Calculated properties

formula & symmetry & system & lab value & functional & remark & result \\
\hline
Zn3CdTe4 & P-43m & - & - & Stillinger-Weber (force field) & - & B$_{0}$ 54 GPa \\
fcc Th & - & fcc (A1) input geometry & bulk modulus 58 GPa (from the elastic constants, on a single crystal) & PBEsol & - & B$_{0}$ 59 GPa \\
Al$_{2}$Cu$_{3}$Ni$_{3}$ & R$\bar{3}$m & in the Ni$_{3}$Cu$_{3}$Sn$_{2}$ lattice & - & PBE & - & ⟨d$_{NN}$⟩ 2.527 Å; ⟨d⟩ from the Al site to its 14 NNs 2.797 Å \\
TaLi$_{2}$SbO$_{6}$ & R3 & - & - & LDA & - & B$_{0}$ 150 GPa \\
rutile SnO$_{2}$ & - & - & - & r2SCAN & - & harmonic average of the effective mass of holes over crystal directions 1.421 m_e \\
BC$_{2}$N & Pmm2 & - & - & PBE & - & static k value 7.0 \\
PdLi & P$\bar{6}$m2 & - & - & r2SCAN & without LO-TO splitting & highest phonon wavenumber at q = 0 (without LO–TO splitting) 402 cm-1 \\
H2NiO2 & P-3m1 & - & band gap 3.5 eV (powder, UV-Vis diffuse reflectance edge) & HSE06 & - & calculated bandgap energy 4.57 eV \\
WMoN2 & P3m1 & - & - & PET-MAD-S 1.6 (machine-learned potential) & - & mean atomic volume 11.8 Å^3/atom \\
hexagonal GeSb$_{4}$Te$_{7}$ & P$\bar{3}$m1 & biaxial ε$_{∥}$ = +1.2%, (0001) plane & - & r²SCAN+rVV10 & - & mean atomic volume 32.1 Å^3/atom \\
Al$_{5}$Ti$_{3}$ & Pmmm & uniaxially strained by +2% along [100] & - & r2SCAN & - & density of states N(E) averaged over approximately E$_{F}$ ± 0.2 eV 0.546 states/eV per atom \\
HfSi$_{5}$Ge$_{6}$ & C2 & - & - & HSE06@PBE & - & calculated smallest direct gap 1.082 eV \\
La3PbC & Pm-3m & - & - & SCAN & - & mean atomic volume 28.4 Å^3/atom \\
LaCd$_{4}$Ba & F$\bar{4}$3m & - & - & PBEsol & - & a 8.620 Å; ρ 7.529 g cm⁻³; ⟨d$_{NN}$⟩ 3.209 Å; smallest first-neighbour distance of lanthanum 3.571 Å; longest center-to-vertex distance in the La coordination polyhedron 3.732 Å \\
ordered MoS$_{0.5}$Se$_{1.5}$ & - & two-dimensional crystal, uniaxial ΔL/L$_{0}$ = +2% along the in-plane direction orthogonal to a shortest lattice vector & - & PBEsol & doubtful & E$_{vac}$ − E$_{VBM}$ 5.37 eV \\
TaZrYLu & Pmm2 & biaxial ε$_{∥}$ = -1.5%, (001) plane & - & r2SCAN & - & longest center-to-vertex distance in the Y coordination polyhedron 3.497 Å; strain along the (001) plane normal 1.474 % \\